Crystal & Symmetry & Functional & Atomic volume [Å³/atom] & observed \\
\hline
argentic fluoride & Pna21 & r²SCAN & 14.1 & AgF2 (Pbca): volume = 13.59 Å³/atom (diffraction) \\
O2 Pb3 Yb7 & I4/mmm & r²SCAN & 24.3 & - \\